| crystal | symmetry | observed | functional | result |
|---|---|---|---|---|
| Sn3CdCs2Se8 | #19 | a = 7.934, b = 12.734, c = 18.539 Å (293 K, diffraction, on the paper's own axes) | r2SCAN+rVV10 | unit cell dimension a 7.962 Å; cell length b 12.670 Å; c-axis lattice parameter 18.559 Å |
| layered perovskite Sr2RuO4 | I4/mmm | a = 3.887, c = 12.747 Å (diffraction) | r2SCAN+rVV10 | unit cell dimension a 3.874 Å; c-axis lattice parameter 12.652 Å |
| Ga2Ru | #70 | a = 8.19, c = 8.712 Å (orthorhombic TiSi2 type, ceramic, powder XRD, on the paper's own axes) | MS2 | unit cell dimension a 4.718 Å; cell length b 8.144 Å; c-axis lattice parameter 8.664 Å |
| o-FeLuO3 | - | a = 5.215, b = 5.554, c = 7.564 Å (orthorhombic perovskite, Pbnm setting, powder XRD, on the paper's own axes) | PBE | unit cell dimension a 5.601 Å; cell length b 7.632 Å; c-axis lattice parameter 5.212 Å |
| monoclinic Ti2La2O7 | - | a = 7.809, b = 5.546, c = 13.014 Å (powder diffraction, on the paper's own axes) | LDA | unit cell dimension a 7.696 Å; cell length b 5.459 Å; c-axis lattice parameter 12.843 Å; β 98.64 ° |
| A15 IrNb3 | - | a = 5.139 Å (A15) | HSEsol | unit cell dimension a 5.099 Å |
| Li2ZnGe | F-43m | a = 6.114 Å (diffraction) | BLYP | unit cell dimension a 6.281 Å |
| chalcopyrite InCuTe2 | - | a = 6.179, c = 12.365 Å (chalcopyrite, 298 K) | HSE06+D3 | unit cell dimension a 6.137 Å; c-axis lattice parameter 12.307 Å |
| Na2Ga2GeS6 | Fdd2 | a = 12.405, b = 22.73, c = 7.274 Å (single crystal, 293 K, single-crystal X-ray diffraction, on the paper's own axes) | LAK | unit cell dimension a 12.673 Å; cell length b 22.966 Å; c-axis lattice parameter 7.271 Å |
| SnF4 | #139 | a = 4.048, c = 7.93 Å (SnF4 type) | HSE06 | unit cell dimension a 4.092 Å; c-axis lattice parameter 8.374 Å |
| CsCl-type FeTi | - | a = 2.97 Å (ordered bcc) | MS2 | unit cell dimension a 2.938 Å |
| La5Si3 | I4/mcm | a = 7.95, c = 14.04 Å (Cr5B3 type) | optB88-vdW | unit cell dimension a 8.019 Å; c-axis lattice parameter 13.833 Å |